Simulation summary

Q: What does DFT-r2SCAN give for orthorhombic Mg3Cr2F12 (P2_12_12)?
A: The volume per atom is 11.2 A^3/atom.

Task: estimate the DFT-r2SCAN result for orthorhombic Dy3GaO6 (Cmc2_1).
Answer: volume per atom 13.2 A^3/atom
As measured, Dy3GaO6 (Cmc21) has a volume of 13.43 Å³/atom (diffraction).

Q: What does DFT-HSE06 give for MgSc2O4 (R3m)?
A: The volume per atom is 11.8 A^3/atom.

Task: estimate the r²SCAN+rVV10 result for cubic BiSb3O6 (P4_332).
Answer: volume per atom 17.1 A^3/atom

Task: estimate the DFT-r2SCAN result for rhombohedral Ni8Zn3Ga3Sn10 (R3m).
Answer: volume per atom 17.8 A^3/atom

Q: What does DFT-PBEsol give for tetragonal CsPt50 (I4/m)?
A: The volume per atom is 15.3 A^3/atom.

Task: estimate the DFT-r2SCAN result for tetragonal SrRuSn4 (I4/mcm).
Answer: volume per atom 26.8 A^3/atom

Q: What does DFT-r2SCAN give for K2Hf2O5 (C2/m)?
A: The volume per atom is 18.1 A^3/atom.

Task: estimate the optB86b-vdW result for Ru11TcO47Br (P1).
Answer: volume per atom 16.1 A^3/atom

Q: What does revTPSS give for Ir14Zn14B (P3)?
A: The volume per atom is 13.5 A^3/atom.

Q: What does DFT-r2SCAN give for Mo23Rh4Al3 (P4/mmm)?
A: The volume per atom is 15.2 A^3/atom.

Task: estimate the r²SCAN+rVV10 result for trigonal KSc3Te4 (P-3m1).
Answer: volume per atom 28.8 A^3/atom

Task: estimate the DFT-r2SCAN result for orthorhombic LaMnTi2O6 (Pmn2_1).
Answer: volume per atom 11.4 A^3/atom

Task: estimate the DFT-r2SCAN result for trigonal WO3 (P-3).
Answer: volume per atom 21.5 A^3/atom
As measured, WO3 (P21/c) has a volume of 13.22 Å³/atom (diffraction).

Task: estimate the DFT-r2SCAN result for tetragonal FeCr3N4 (P4/mmm).
Answer: volume per atom 9.0 A^3/atom

Task: estimate the DFT-r2SCAN result for orthorhombic SrNb2O4 (Pbcm) (without spin polarization).
Answer: volume per atom 13.4 A^3/atom

Task: estimate the DFT-r2SCAN result for hexagonal TbY3Au2As4 (P6_3/mmc).
Answer: volume per atom 23.0 A^3/atom

Task: estimate the DFT-r2SCAN result for tetragonal Ni2Au3Zn2Ga (P4/nmm).
Answer: volume per atom 14.2 A^3/atom

Task: estimate the DFT-r2SCAN result for NbS (P-6m2).
Answer: volume per atom 15.6 A^3/atom
Experimentally, it has a volume of 15.55 Å³/atom (diffraction).

Q: What does DFT-PBEsol give for YZrCo2 (Amm2)?
A: The volume per atom is 17.4 A^3/atom.

Task: estimate the DFT-r2SCAN result for tetragonal Mo3Be2 (P4/mbm).
Answer: volume per atom 12.4 A^3/atom

Q: What does r²SCANh give for Cs8Sn7PoI8O48 (P3)?
A: The volume per atom is 18.4 A^3/atom.

Q: What does DFT-r2SCAN give for orthorhombic MoGeSi (Cmcm)?
A: The volume per atom is 14.2 A^3/atom.

Task: estimate the DFT-r2SCAN result for orthorhombic La4Y2Cu3P3O6 (Cmc2_1).
Answer: volume per atom 17.0 A^3/atom

Task: estimate the DFT-HSE06 result for mullite-type Bi2Fe4O9.
Answer: volume per atom 13.7 A^3/atom
When it is measured, the volume is 13.34 Å³/atom (diffraction).

Task: estimate the r²SCAN+U result for orthorhombic Sr8Ti7O20(O2)2 (Cmce).
Answer: volume per atom 12.0 A^3/atom

Q: What does r²SCAN+rVV10 give for rhombohedral CsScSeS (R3m)?
A: The volume per atom is 27.1 A^3/atom.

Task: estimate the r²SCAN+rVV10 result for orthorhombic Ba5P3 (Cmcm).
Answer: volume per atom 47.0 A^3/atom

Task: estimate the DFT-r2SCAN result for rhombohedral ordered Hf0.5Zr0.5C (R-3m).
Answer: volume per atom 12.8 A^3/atom

Q: What does r²SCAN+rVV10 give for tetragonal HgBeTe2 (I-42d)?
A: The volume per atom is 27.8 A^3/atom.

Task: estimate the r²SCAN+rVV10 result for triclinic ordered Cs0.5K0.5InSbTe (P-1).
Answer: volume per atom 38.9 A^3/atom

Q: What does DFT-r2SCAN give for RbBaZrNbO6 (P4/nmm)?
A: The volume per atom is 14.1 A^3/atom.